PET-OMAD-S (machine-learned potential) gives the (100) surface of Ag₃Au₂Pd₂ [C2/m, monoclinic] (8.8 Å film) a specific surface energy of 1.54 J/m².

r²SCAN gives WNb₄HfC₄ [P-1, triclinic] an a-axis length of 3.163 angstrom, a b lattice parameter of 5.473 angstrom and a c of 7.703 angstrom.

PBEsol predicts that a neutral Y vacancy in InYAl2N4 [P3m1] (under +3% of biaxial strain in the (0001) plane (on the ordered crystal's own axes), 32-atom cell, from the pure elements) has a formation energy of 9.28 eV.

PBE0 predicts that PbSn₄Ge₃Se₂Te₆ [Pm, monoclinic] (remark: doubtful: it includes the strain energy of another functional's geometry) has a formation energy referenced to the R3m phases of Sn₂Ge₂SeTe₃ and Sn₂Pb₂SeTe₃ of -0.666 meV atom⁻¹.

PBEsol gives ordered Zn₀.₂₅Hg₀.₇₅S [P6₃mc, hexagonal] a formation energy referenced to the P63mc phases of ZnS and HgS of 9.273 meV atom⁻¹.

r²SCAN predicts that Ca4Zn2Cd2As3P [Pm] has an electron effective mass of 0.33 mₑ.

r²SCAN gives Pb substituting for Ag in AgRb₂Br₃ [Pnma, orthorhombic] (1 in 8) a M_tot per cell of 1 μB and a largest local magnetic moment (spin contribution) of 0.345 μB.

PET-OMat-S (machine-learned potential) gives NiCo₃Ti₂Si₃Ge [P1, triclinic] a polycrystalline shear modulus in the Voigt-Reuss-Hill approximation of 64.59 GPa, a Hill-averaged Young's modulus of 171.5 GPa, a highest zone-center phonon frequency of the computed cell of 514.9 cm-1, a formation energy referenced to the C222 phases of Ti₂Co₃NiSi₄ and Ti₂Co₃NiGe₄ of 1.979 meV atom⁻¹, a Poisson's ratio (Hill) of 0.328 and a longitudinal acoustic velocity (polycrystalline average) of 6.396 km/s.

r²SCAN gives the (100) surface of AgHfGe₂ [P4/nmm, tetragonal] (7.7 Å film) an avg. NN distance r_NN of 2.665 angstrom, a film thickness measured between the outermost atomic centers of 6.281 angstrom and a minimum distance between any two atoms of 2.634 angstrom.

SOGGA gives a neutral Hf-on-Sn antisite (site 1 of 2) in a sheet of Sn₂NbHfS₈ (36-atom cell) a D(E) averaged from about 0.4 eV below to about 0.4 eV above E_F of 0.267 states/eV per atom.

GW (G₀W₀@r2SCAN) gives rutile-type SiO₂ a calculated maximum bandgap in the neighbourhood of the Fermi energy of 8.680 eV and a calculated energy gap between occupied and unoccupied states of 8.680 eV. In the lab, it shows an optical gap of 8.75 eV (single crystal, 290 K, optical absorption threshold).

r²SCAN predicts that a neutral missing La atom in Pd₂La₂Mg [P4/mbm, tetragonal] (30-atom cell) has an average outward displacement of the defect's nearest neighbors of -0.028 angstrom and a maximum host-atom displacement Δr_max of 0.160 angstrom.

PET-OMat-S (machine-learned potential) gives Nb2Fe [I4/mcm] (remark: without LO-TO splitting) a highest-frequency Γ mode without LO–TO splitting of 268 cm-1.

HSE06 gives the (100) surface of RuPS [P2₁/c, monoclinic] (16.0 Å film) a VBM depth below vacuum of 5.61 eV.

r²SCAN gives SnMgGe₂O₆ [R3, rhombohedral] an a-axis length of 5.031 angstrom and a c of 19.52 angstrom.

r²SCAN predicts that the (110) surface of Zr3CAs [Cmcm] (6.6 Å film) has a D(E) averaged from about 0.2 eV below to about 0.2 eV above E_F of 0.661 states/eV per atom.